With r2SCAN+SOC, we obtain for MoAl4 (I4/m) an average volume per atom of 15.1 A^3/atom. With HISS+SOC, we obtain for LiAu2Sn (Fm-3m) a density of states N(E) averaged over approximately E_F ± 0.2 eV of 0.202 states/eV per atom. With optPBE-vdW, we obtain for Au₂TiCaGe (I-4m2) a density of states N(E) averaged over approximately E_F ± 0.2 eV of 0.624 states/eV per atom. Calculations on Al₂In₂PSb₃ (P3m1) with SOGGA yield a lowest optical-branch frequency at the BZ center (negative for an imaginary mode) of 26.55 cm⁻¹. With DFT-LDA, we obtain for RuAl2 (Fddd) (-3% biaxial strain in the (001) plane) a strain energy of 32.66 meV per atom and a half-trace of the in-plane stress tensor (compression negative) of -13.92 GPa. With DFT (r2SCAN), we obtain for GaNiGe (P4/nmm) an average volume per atom of 14.4 A^3/atom. Calculations on AuCsSe₂O₈ (P-1) with MACE-MPA-0+D3(BJ) (machine-learned potential) (remark: without LO-TO splitting) yield a highest-frequency Γ mode without LO–TO splitting of 877 cm⁻¹. Calculations on CaYPt2 (P4/mmm) with hybrid DFT (HSE06) (remark: without LO-TO splitting) yield a highest-frequency Γ mode without LO–TO splitting of 229 cm⁻¹. With hybrid DFT (HSE06), we obtain for MgCdZn2S4 (P-42m) (-1% biaxial strain in the (001) plane) a cell parameter a of 5.520 Å, a length of lattice vector c of 5.715 Å, a theoretical density of 3.774 g/cm^3, a mean nearest-neighbor separation of 2.391 Å, a d_min(Cd–first shell) of 2.519 Å and a longest Cd–neighbour distance in the first coordination sphere of 2.519 Å. With r2SCAN+rVV10, we obtain for MgHg3Se4 (P-43m) an average volume per atom of 28.4 A^3/atom. With DFT (PBEsol), we obtain for Cu₂SrS₂ (I4/mmm) (remark: without LO-TO splitting) a highest-frequency Γ mode without LO–TO splitting of 307 cm⁻¹. Calculations on Cu₂GeS₃ (Imm2) with hybrid DFT (HSE06) (remark: doubtful) yield a theoretical E_g (direct) of 0.644 eV. In the lab, Cu2GeS3 (Cc) shows a band gap of 1.59 eV (exciton photoluminescence). With PBEsol+D3, we obtain for Ga₂MgS₄ (P-42m) (remark: without LO-TO splitting) a highest-frequency Γ mode without LO–TO splitting of 382 cm⁻¹. Calculations on CO₂ (P4₂/mnm) (at p = 2 GPa) with HSE06+D3 (remark: without LO-TO splitting) yield a highest-frequency Γ mode without LO–TO splitting of 2436 cm⁻¹. Measurements on CO2 (alpha-CO2 (cubic), Pa-3) find a highest zone-centre phonon of 2344 cm⁻¹ (film, 65 K, infrared transmission spectroscopy). With MACE-MPA-0 (machine-learned potential), we obtain for VNi5 (P4/mmm) an elastic tensor component C44 of 121.0 GPa, a ν_H of 0.326, a v_L (polycrystal) of 5.981 km s⁻¹, a speed of sound (shear waves, polycrystal) of 3.039 km s⁻¹ and a θ_D from the mean sound velocity of 453.2 K. With DFT (r2SCAN), we obtain for Al₃WTi₂ (P-3m1) a ρ_0 × λ (∥ c) of 11.96 10⁻¹⁶ Ω m².